Calculated properties

CrTe3 (P-1) by r2SCAN+D4 -> E_exfol 16.9 meV/Å^2, E_exf (no vdW term) 4.7 meV/Å^2
trigonal P2SrZn2 (No. 164) by DD-r2SCANH with spin-orbit coupling -> calculated energy gap 1.62 eV [lab value: band gap = 1.7 eV (powder, diffuse reflectance)]
orthorhombic Cu2Se8Zn7 (No. 44) by r²SCAN -> formation energy from the elements -0.66 eV per atom
orthorhombic Fe2Pt (No. 65) by r²SCAN -> D_calc 12.63 g/cm^3, ΔE vs. competing phases 33 meV/atom, E_coh 5.22 eV per atom, density of states at the Fermi level 0.59 per eV per atom
trigonal NiZn2 (No. 164) by r²SCAN -> elastic shear modulus 36 GPa, modulus of elasticity 101 GPa
hexagonal F4RbV (No. 189) by r2SCAN+U -> D_calc 3.61 g/cm^3, ΔE vs. competing phases 20 meV/atom
Gd3GaO6 (Cmc21), (110) surface by r²SCAN -> E_surf 1.06 J/m²
Pd3Cu (Cmmm) by r²SCAN -> mean atomic volume 14.2 A^3/atom
HfTa2Co9 (R-3m) by r²SCAN -> formation energy from the elements -0.08 eV per atom
tetragonal Ga2Hf6Ir (No. 140), neutral vacancy on the gallium sublattice (V_{Ga}), Ga-rich growth conditions by r²SCAN -> defect formation energy 2.59 eV
rhombohedral Al5Co2MnNi2(11-20) (No. 166) by r²SCAN -> E_surf 1.81 J/m²
tetragonal TlY(C2O4)2·4H2O (No. 88) by r²SCAN -> magnetization M 0.00 μB per atom
tetragonal Al2BeGeN4 (No. 121) by r²SCAN -> mean atomic volume 9.9 A^3/atom
trigonal ordered Ta1.25Nb0.75C (No. 156) by r²SCAN -> magnetization M 0.00 μB per atom
Ca5Te3 (I4/mmm) by r2SCAN+rVV10 -> formation energy from the elements -1.35 eV per atom
Li3V4B10F2 (R-3m) by r²SCAN -> D_calc 3.96 g/cm^3, ΔE vs. competing phases 27 meV/atom, E_coh 5.76 eV per atom, density of states at the Fermi level 0.23 per eV per atom
monoclinic CaCs2I6Sn (No. 14) by r2SCAN+rVV10 -> bulk modulus K 18 GPa
Y2MnRh5B2 (P4/mbm) by r²SCAN -> bulk modulus K 173 GPa
tetragonal As2Ba3Cr2O5Sc2 (No. 139) by r²SCAN -> mean atomic volume 17.9 A^3/atom
monoclinic Bi4NiRh (No. 14) by r2SCAN+rVV10 -> mean atomic volume 23.6 A^3/atom
tetragonal Bi2Rh5Ta (No. 139) by r²SCAN -> formation energy from the elements -0.26 eV per atom
tetragonal ClF3Sn (No. 88) by r²SCAN -> calculated min. direct gap 3.64 eV
CdSb2O6 (P-31m) by HSE06 -> calculated energy gap 3.54 eV [lab value: band gap = 3.48 eV (powder, diffuse reflectance)]
SrCaNi (Pnma) by r²SCAN -> mean atomic volume 28.7 A^3/atom
Ca4N2F (R-3m) by r²SCAN -> mean atomic volume 18.9 A^3/atom
monoclinic BaN2O2Si2 (No. 14) by r2SCAN+U, at the ground state's structure -> predicted Ce³⁺ 5d level position below the host CBM 1.14 eV
tetragonal Be32Ni15Pt16 (No. 107), nonmagnetic calculation by r²SCAN -> mean atomic volume 10.2 A^3/atom
trigonal AlCrS3 (No. 156) by r2SCAN+rVV10 -> mean atomic volume 19.3 A^3/atom
orthorhombic ordered BeTe0.5Se0.5 (No. 26) by r2SCAN+rVV10 -> mean atomic volume 19.7 A^3/atom
Ta2N3 (P-4m2) by r²SCAN -> mean atomic volume 10.2 A^3/atom
monoclinic CLu4N16Si9Sr2 (No. 8) by r²SCAN -> magnetization M 0.00 μB per atom
rhombohedral Al3MoO6 (No. 146), start: HSE06 by G0W0@HSE06 -> G0W0 quasiparticle band gap with an HSE06 starting point 4.94 eV, minimum direct quasiparticle gap within a single spin channel (G_0W_0, HSE06 starting point) 5.01 eV, energy separation between spin-up and spin-down conduction band minima from one-shot GW on HSE06 0.00 eV, VBM spin splitting (G0W0, HSE06 starting point) 0.00 eV